Calculated properties

We ran DFT-r2SCAN on trigonal Ta6CN2 (space group P312, trigonal) (under biaxial strain of -1.6% in the (10-10) plane) and found that its mean density of states in a window of roughly ±0.2 eV centred on EF is 0.279 states/eV per atom, its ΔE vs. the undeformed cell is 13.12 meV/atom and its mean in-plane normal stress in the tension-positive convention is -9.749 GPa.
When Sn5Ge6Si3 (space group R3m) is calculated with PET-OMat-S+D3(BJ) (machine-learned potential) (remark: without LO-TO splitting), the highest Γ-point phonon frequency is 369 1/cm.
We ran DFT-PBE on zinc-blende AlAs (space group F-43m, cubic) (remark: without LO-TO splitting) and found that its highest Γ-point phonon frequency is 346 1/cm. Experiment gives it a highest zone-centre phonon of 363 cm⁻¹ (zinc blende, Raman).
When monoclinic ordered GaAs0.75P0.25 (space group Cm, monoclinic) (under biaxial strain of -3% in the (001) plane) is calculated with HSE06@PBE, the theoretical bandgap is 1.44 eV. In the lab, GaAs0.75P0.25 (alloy, F-43m) shows a band gap of 1.72 eV (film, photoluminescence).
When triclinic Fe2SrP4O14 (space group P-1, triclinic) ((001)-layered antiferromagnetic order) is calculated with PBEsol0, the theoretical bandgap is 4.51 eV.
When orthorhombic Ca2OF2 (space group Cmmm, orthorhombic) is calculated with DFT-PBEsol, the average electron effective mass is 0.61 m₀.
When orthorhombic tantalum titanium silicide TaTiSi4 (space group F222, orthorhombic) is calculated with DFT-PBE, the average volume per atom is 14.4 A^3/atom.
We ran DFT-PBE on rock-salt ZnO (space group Fm-3m) and found that its average volume per atom is 10.1 A^3/atom. As measured, ZnO (P63mc) has a volume of 11.80 Å³/atom (diffraction).